[r2SCAN+rVV10] AgIn₅S₈ [F4̄3m, #216]: volume = 22.7 Å3/atom
[r2SCAN meta-GGA] Ti₅Rh₆Cu [Immm, #71]: volume = 14.4 Å3/atom
[r2SCAN meta-GGA] Y₂ZnAl₃ [Cmce, #64], no spin: volume = 20.8 Å3/atom
[r2SCANh] orthorhombic ZrMo₂O₈: volume = 18.0 Å3/atom [measured: volume = 17.87 Å³/atom (diffraction)]
[r2SCAN+rVV10] Ba₄GaI₃ [P2/c, #13]: volume = 43.6 Å3/atom
[r2SCAN+rVV10] Nd3Bi2Se [P-3m1]: volume = 31.3 Å3/atom
[HSE06 hybrid DFT] SrRhTeO₆ [P312, #149]: volume = 14.0 Å3/atom
[r2SCAN+rVV10] ReTeSe [F4̄3m, #216]: volume = 22.3 Å3/atom
[HSE06 hybrid DFT] TlAcO₃ [P2₁/m, #11]: volume = 19.3 Å3/atom
[r2SCAN+rVV10] PbO2 [Pnma]: volume = 13.1 Å3/atom [measured: PbO2 (P42/mnm): volume = 13.88 Å³/atom (diffraction)]
[rev-vdW-DF2] Sc₂InN [P6₃/mmc, #194]: volume = 17.0 Å3/atom
[r2SCAN meta-GGA] Li₂SnSe₃ [Cc, #9]: volume = 25.8 Å3/atom [measured: volume = 25.08 Å³/atom (173 K, diffraction)]